First-principles data

Calculations on monoclinic CdAg₂GeSeTe₃ in Cm, No. 8 (ε_[100] = +1%, uniaxial) with DFT-r2SCAN yield an a-axis lattice constant of 8.865 Å, a unit cell dimension b of 8.892 Å, a unit-cell parameter c of 7.617 Å, a crystal density of 5.816 g/cm³, an average nearest-neighbor distance of 2.588 Å and a shortest Se–neighbor distance in the first coordination shell of 2.412 Å.
Calculations on hexagonal Ga₂Ni₄ZrLa in P-6m2, No. 187 with DFT-PBEsol yield a DOS within ~0.2 eV of E_F of 0.744 states/eV per atom, a Voigt–Reuss–Hill shear modulus of 38.55 GPa, a Hill-averaged Young's modulus of 104.3 GPa, a C11 of 200.8 GPa, a C12 of 113.5 GPa and a C13 of 78.48 GPa.
With r2SCAN+rVV10, we obtain for orthorhombic Co₂WTa₃ in Fmm2, No. 42 ((001)-plane biaxial strain: -1.5%) a DOS within ~0.2 eV of E_F of 0.794 states/eV per atom, an E_strain of 7.515 meV/atom and an average in-plane stress (tensile positive) of -5.570 GPa.
With DFT (LDA), we obtain for orthorhombic VClBr₃ in Pmn2₁, No. 31 (at a pressure of 2 GPa) a net spin moment of 0.20 μB/atom.
With vdW-DF2, we obtain for In2BNP2 in Cm an average volume per atom of 18.7 Å³ per atom.
Calculations on hexagonal Nb₃Ta₂C₂N₃ in P-6m2, No. 187 with DFT-HSE06 yield an E_f of -0.88 eV per atom.
Calculations on KHBr2 in C2/c with r2SCAN+D3(BJ)-ATM yield an average volume per atom of 30.3 Å³ per atom.
Calculations on orthorhombic ordered Ge₀.₂₅Si₀.₇₅ in Cmcm, No. 63 with GFN1-xTB (tight binding) yield an average volume per atom of 22.6 Å³ per atom.
With MACE-MPA-0 (machine-learned potential), we obtain for cubic Cu₄RhNb in F-43m, No. 216 an isotropic aggregate V_P of 5.525 km s⁻¹, a shear sound speed (polycrystalline) of 2.841 km s⁻¹ and a Debye temperature derived from elastic moduli of 402.6 K.
With N12, we obtain for tetragonal Pd₂Mg₂Ca in I4/mmm, No. 139 a calculated bandgap energy of 0.00 eV.
With WC, we obtain for NiAl7 in C2/m a DOS within ~0.2 eV of E_F of 0.376 states/eV per atom.
With DFT-r2SCAN, we obtain for rhombohedral CrRbS₂ in R3m, No. 160 (+2% equibiaxial strain in (10-10), other strain components zero) a net spin moment of 0.75 μB/atom.
Calculations on SrCaO2 in I41/amd (+1.5% uniaxial strain along [110]) with DFT-r2SCAN (remark: without LO-TO splitting) yield a highest Γ-point phonon frequency of 361 cm^-1.
Calculations on Sr2CaCu in P4mm (on the lattice of Sr2CaAu) with DFT-r2SCAN yield a phonon-limited basal-plane resistivity at 300 K of 24.90 μΩ cm, a ρ_c (phonon-limited, 300 K) of 18.13 μΩ cm, an electron-phonon mass enhancement parameter λ of 0.244 and an average distance an electron travels between collisions at 300 K of 11.49 nm.
With DFT-PBEsol, we obtain for cubic ZnRuBa₂O₆ in Fm-3m, No. 225 (ε_[111] = -1%, uniaxial) (remark: not the ground state) a DOS within ~0.2 eV of E_F of 0.518 states/eV per atom, a DOS spin polarization near E_F of 86.23 %, a largest single-site spin moment (m_max) of 1.021 μB, an E_strain of 0.808 meV/atom and a stress along the uniaxial loading direction (positive for tension) of -2.023 GPa.
Calculations on TiHf2NbC4 in Pmm2 with DFT-PBEsol (remark: without LO-TO splitting) yield a highest Γ-point phonon frequency of 692 cm^-1.
Calculations on trigonal Sr₃As₂ (strontium arsenide) in P-3m1, No. 164 with DFT (LDA) yield a compression modulus of 41 GPa.
With DFT-r2SCAN, we obtain for orthorhombic TiSi₂ (titanium disilicide) in Cmcm, No. 63 (lattice fixed to that of ZrSi₂) an electron-phonon mass enhancement parameter λ of 0.261 and an average distance an electron travels between collisions at 300 K of 7.964 nm.
With DFT-PBEsol, we obtain for cubic PbBr₂ (lead bromide) in Fm-3m, No. 225 a calculated minimum direct band gap of 2.826 eV. Measurements on PbBr2 (Pnma) find a band gap of 4.1 eV (8 K, two-photon excitation spectroscopy).
Calculations on rhombohedral PtZnLa₂O₆ in R-3, No. 148 with optB86b-vdW (remark: doubtful: it includes the strain energy of another functional's geometry) yield an E_f of -2.43 eV per atom.
With SCAN+rVV10, we obtain for monoclinic GaTlO₂Cl₂ in C2/c, No. 15 an energy of mixing ΔE_mix (reference states: TlOCl and GaOCl, both in space group Pmmn) of 16.83 meV/atom.
Calculations on cubic Cr₂V in Fd-3m, No. 227 with HSE03 yield a DOS within ~0.4 eV of E_F of 0.866 states/eV per atom and a max. Γ phonon freq. (computed cell) of 469.7 cm^-1.
Calculations on tetragonal BiCuPdO in P4/nmm, No. 129 with DFT-r2SCAN yield a DOS within ~0.2 eV of E_F of 0.506 states/eV per atom.
With DFT-PBEsol, we obtain for rhombohedral GaAg in R-3m, No. 166 an average volume per atom of 16.6 Å³ per atom. Experimentally, GaAg (Pm-3m) has a volume of 15.94 Å³/atom (diffraction).
Calculations on Sr2Y in R-3m with DFT-HSE06 yield an average volume per atom of 46.6 Å³ per atom.
Calculations on orthorhombic Sc₂Se₂Te in Immm, No. 71 (at a pressure of 4 GPa) with DFT-r2SCAN yield an average volume per atom of 25.1 Å³ per atom.
With DFT-PBEsol, we obtain for fluorite calcium fluoride (ε_[110] = -1%, uniaxial) an average volume per atom of 13.2 Å³ per atom. Measurements on unstrained CaF2 (Fm-3m) find a volume of 13.59 Å³/atom (diffraction).
With rVV10, we obtain for orthorhombic AuSbS₃ in Cmc2₁, No. 36 (remark: doubtful: the gap is so narrow that the bands may be inverted) a harmonic mean of the directional hole effective masses of 1.545 m₀.
Calculations on Zr2RuIn in P4/mmm (at 8 GPa) with DFT-r2SCAN yield a minimum optical phonon frequency ω_min at the Γ point (imaginary modes negative) of 92.11 cm^-1.
With PET-OMat-S+D3(BJ) (machine-learned potential), we obtain for Ba2I3Br in P-4m2 an E_f of -2.20 eV per atom.
Calculations on trigonal MgO (magnesium oxide) in P3m1, No. 156 with DFT-PBEsol (remark: without LO-TO splitting) yield a highest Γ-point phonon frequency of 655 cm^-1. Experimentally, MgO (rocksalt, Fm-3m) has a highest zone-centre phonon of 396 cm⁻¹ (single crystal, 300 K, infrared spectroscopic ellipsometry).
Calculations on orthorhombic NiRuCoAl in Pmmm, No. 47 with DFT-PBEsol yield an average volume per atom of 12.0 Å³ per atom.